PBEsol predicts that tetragonal Sr2TiRuO6 (#123) (uniaxial strain ∥ [100]: -1.5%) has a computed bandgap energy of 0.00 eV.
rev-vdW-DF2 predicts that rhombohedral Pb2ZrSnO6 (#160) (pressure: 5 GPa) has a computed bandgap energy of 3.02 eV.
GW (G0W0 from PBE) predicts that NaCl has a computed bandgap energy of 7.96 eV. Experiment gives it a band gap of 8.8 eV (single crystal, approximate, from Wannier-Mott exciton series limit).
PBE0@PBE predicts that tetragonal YNbO4 (#115) has a computed bandgap energy of 4.47 eV. In the lab, YNbO4 (monoclinic fergusonite, C2/c) shows a band gap of 4.55 eV (powder, UV-vis diffuse reflectance).
PBE predicts that LaMnSi2 (Cmcm) (+1.2% biaxial strain in the (100) plane) has a computed bandgap energy of 0.00 eV.
HSE06 predicts that rhombohedral LiNbO3 (#160) has a computed bandgap energy of 4.15 eV. Experimentally, LiNbO3 (trigonal, R3c) has a band gap of 4.2 eV (single crystal).
PBEsol gives trigonal InAl5N3As3 (#156) a computed bandgap energy of 0.00 eV.
rVV10 predicts that tetragonal CoAgAl2 (#123) has a computed bandgap energy of 0.00 eV.
GW (G0W0 from PBE) predicts that zinc-blende BP (#216) (uniaxial strain ∥ [111]: -1.5%) has a computed bandgap energy of 1.82 eV. As measured, unstrained BP (F-43m) has a band gap of 2.1 eV (indirect).
r2SCAN predicts that orthorhombic CsYCdSe3 (#63) has a computed bandgap energy of 2.68 eV. In experiments on CsYCdSe3 (Cmcm), the optical gap is 2.54 eV (for light along the 11.1 Å axis, at an unstated temperature, by optical absorption, on a single crystal).
GFN1-xTB (tight binding) predicts that trigonal NbMoSe3S (#156) ((0001) plane strained biaxially by +3%) has a computed bandgap energy of 0.00 eV.
HSE06@PBE predicts that rhombohedral ordered In0.5Ga0.5S (#160) has a computed bandgap energy of 1.71 eV.